Task: estimate the r2SCAN meta-GGA result for Mg$_2$SnSe$_4$ (space group P2/m, No. 10).
Answer: net magnetic moment μ 0.00 μ_B/atom

Task: estimate the HSE06 hybrid DFT result for LiBa$_2$AgTe$_2$F$_2$ (space group P$\bar{4}$m2, No. 115).
Answer: atomic volume 25.0 A^3/atom

Task: estimate the r²SCAN+rVV10 result for P$_{15}$S$_2$ (space group P2$_1$/c, No. 14).
Answer: atomic volume 21.2 A^3/atom

Task: estimate the r2SCAN meta-GGA result for La$_{12}$RuIr$_6$ (space group R$\bar{3}$, No. 148).
Answer: net magnetic moment μ 0.00 μ_B/atom

Q: What does OFR2 give for MgTi$_3$N$_4$ (space group Pm$\bar{3}$m, No. 221)?
A: The heat of formation is -1.75 eV per atom.

Task: estimate the r2SCAN meta-GGA result for KLiGdF5 (space group P21/c).
Answer: atomic volume 14.0 A^3/atom

Task: estimate the r2SCAN meta-GGA result for the (110) surface plane of AlIr$_2$O$_6$ (space group P4$_2$/mnm, No. 136).
Answer: γ$_{surf}$ 1.74 J/m²

Q: What does vdW-DF-cx give for VW$_4$MnZn$_6$Al$_{12}$ (space group Pm, No. 6)?
A: The heat of formation is -0.12 eV per atom.

Task: estimate the r2SCAN meta-GGA result for Te$_{17}$Se$_{12}$ (space group P1, No. 1).
Answer: ε$_{elec}$ from r2SCAN 13.34

Q: What does r2SCAN meta-GGA give for the (130) surface plane of La$_2$NiN (space group Cmcm, No. 63) (ISPIN = 1)?
A: The WF is 2.87 eV.

Task: estimate the HSE06 hybrid DFT result for Ga$_2$Al$_5$Te$_{10}$ (space group R3, No. 146).
Answer: calculated E$_{gap}$ 1.80 eV

Q: What does r²SCAN+rVV10 give for cesium magnesium chloride (space group P6$_3$/mmc, No. 194)?
A: The density is 3.21 g/cc, the energy above the convex hull of competing phases is -27 meV per atom and the energy of cohesion is 3.64 eV per atom.
Experiment gives it a density of 3.09 g/cm³ (hexagonal, CsNiCl3 type, single crystal, X-ray density).

Q: What does r2SCAN meta-GGA give for Ga$_2$AlTaSb$_2$O$_{12}$ (space group P2/c, No. 13)?
A: The atomic volume is 10.4 A^3/atom.

Q: What does the study of adsorption in HSE06+D4 (starting from r²SCAN+rVV10's structures) give for the (110) surface of BeSnAsP (space group I212121) (slab: large)?
A: The CO adsorption energy (HSE06+D4) is -1.13 eV.

Task: estimate the r²SCAN+rVV10 result for Al$_2$VS$_4$ (space group P$\bar{3}$m1, No. 164).
Answer: net magnetic moment μ 0.00 μ_B/atom

Task: estimate the HSE06 hybrid DFT result for lithium gallium telluride (space group Pna2$_1$, No. 33).
Answer: calculated E$_g$^dir 2.64 eV and calculated electronic band gap E$_g$ with SOC included 2.09 eV
In experiments on LiGaTe2 (chalcopyrite, I-42d), the band gap is 2.31 eV.

Q: What does r2SCAN meta-GGA give for Tc$_5$FeRh$_2$ (space group Amm2, No. 38)?
A: The atomic volume is 13.7 A^3/atom.

Q: What does r2SCAN meta-GGA give for SrYSc$_4$Ga$_2$Si$_2$S$_2$ (space group Pmmn, No. 59)?
A: The density is 4.13 g/cc, the energy of cohesion is 4.87 eV per atom and the total density of states (TDOS) at E$_F$ is 0.464 per eV per atom.

Q: What does r2SCAN meta-GGA give for double perovskite Sr2AlTaO6 (space group Fm-3m)?
A: The self-trapping energy of the hole polaron is 0.24 eV and the hole polaron level above the VBM is 1.11 eV.

Q: What does r²SCAN+rVV10 give for Hg$_5$Cd$_{41}$Te (space group P3, No. 143)?
A: The heat of formation is 0.00 eV per atom.

Q: What does r2SCAN meta-GGA give for Rb4W4O13 (space group P4/mmm)?
A: The compression modulus is 131 GPa.

Q: What does r2SCAN meta-GGA give for TaPaRb₂O₆ (space group Imma)?
A: The compression modulus is 112 GPa.

Q: What does r2SCAN meta-GGA give for LiCuP$_2$N$_4$ (space group Pc, No. 7)?
A: The density is 4.13 g/cc, the energy above the convex hull of competing phases is 24 meV per atom and the energy of cohesion is 4.53 eV per atom.

Task: estimate the HSE06 hybrid DFT result for EuAg$_{23}$MgAl$_7$F$_{48}$ (space group P1, No. 1).
Answer: calculated E$_{gap}$ 0.00 eV

Task: estimate the DFT (PBEsol) result for gallium oxide (space group Pnma, No. 62).
Answer: heat of formation -1.93 eV per atom
Experiment gives Ga2O3 (C2/m) a formation enthalpy of -1083.5 kJ/mol (298 K).

Task: estimate the r2SCAN meta-GGA result for TiSi$_5$O$_{12}$ (space group P2, No. 3).
Answer: G 34 GPa and Young's modulus of elasticity 75 GPa

Q: What does HSE06 hybrid DFT give for Bi$_3$B$_4$Br$_5$ (space group P1, No. 1)?
A: The calculated E$_g$^dir is 1.66 eV.

Q: What does r2SCAN meta-GGA give for LaSi2 (space group P6/mmm)?
A: The mean energy for a set of vacant lattice sites is 0.70 eV.

Q: What does r2SCAN meta-GGA give for copper(I) sulfide (space group P$\bar{3}$1c, No. 163)?
A: The atomic volume is 14.9 A^3/atom.
As measured, Cu2S (P43212) has a volume of 15.02 Å³/atom (diffraction).

Q: What does r2SCAN meta-GGA give for K2SnF4 (space group Cc)?
A: The calculated E$_g$^dir is 4.84 eV and the calculated electronic band gap E$_g$ with SOC included is 4.62 eV.

Task: estimate the r²SCAN+rVV10 result for CsGe$_8$Nb$_{32}$Te$_{32}$ (space group P4/m, No. 83).
Answer: heat of formation -0.60 eV per atom

Q: What does a learned potential, on a structure that the potential relaxed and DFT didn't give for Hf2TaHg2N2 (space group P-3m1)?
A: The V$_{MLIP}$ (MLIP-relaxed geometry, not DFT-relaxed) is 15.70 A^3/atom, the MLIP formation energy (MLIP-relaxed structure, no DFT relaxation) is -1.006 eV per atom and the MLIP energy above competing phases (MLIP-relaxed structure, no DFT relaxation) is 83 meV per atom.